Computed values

Ga₄TeSeS₂ in P3m1, no. 156, 3:3 superlattice by r2SCAN+D3(BJ) (remark: doubtful) => effective mass of electrons 0.24 mₑ
CoNiAu2Cu2In2 in Pmmm, 2 + 2 superlattice by r2SCAN (remark: not the ground state) => enthalpy of formation -0.01 eV per atom
Hf4InGaC2 in R-3m, 1 + 1 superlattice by r2SCAN => atomic volume 16.8 Å^3/atom
Hf₄C in Pm-3m, no. 221 by HSE03 => calculated band gap 0.00 eV
CaMgCu2 in P4/mmm by PBEsol+D3 => N(E) within ~0.4 eV of E_F 0.440 states/eV per atom
Ir₂Sn₂SeS in P-1, no. 2, 4:4 superlattice by r2SCAN+SOC => directional harmonic mean hole mass ⟨1/m_h*⟩⁻¹ 0.322 mₑ
HfZrSiGeSe₈ in I-4, no. 82, 1:1 superlattice by PET-OMAD-S (machine-learned potential) => enthalpy of formation -0.69 eV per atom
alpha-cristobalite GeO₂ by MACE-MPA-0 (machine-learned potential) => atomic volume 16.1 Å^3/atom [experiment: GeO2 (P42/mnm): volume = 9.22 Å³/atom (diffraction)]
Pt₂Ag in P-3m1, no. 164 by PBEsol => elastic stiffness constant C33 320.9 GPa, elastic stiffness constant C44 39.77 GPa, ν_H 0.365, longitudinal sound velocity v_l (polycrystalline) 4.191 km s⁻¹, speed of sound (shear waves, polycrystal) 1.934 km s⁻¹, elastic Debye temperature θ_D 260.7 K
CuInBr₄ in I-4, no. 82 by DSH => calculated band gap 4.63 eV
AgIn₃SbAsSe₂ in Pm, no. 6, 2:2 superlattice by M06-SX => calculated band gap 0.25 eV
Pt₂Rh₂CuAl₃ in Pmmm, no. 47, 3:3 superlattice by PBEsol => atomic volume 13.6 Å^3/atom
HfNbCSe in P-6m2 by r2SCAN => atomic volume 15.2 Å^3/atom
Pt₆AlGa in Fm-3m, no. 225, 1:1 superlattice by r2SCAN => atomic volume 14.8 Å^3/atom
TiNiPt₂Ga₂ in Amm2, no. 38 by SOGGA => N(E) within ~0.4 eV of E_F 0.664 states/eV per atom
AlSe in Fm-3m, no. 225 by r2SCAN => atomic volume 20.1 Å^3/atom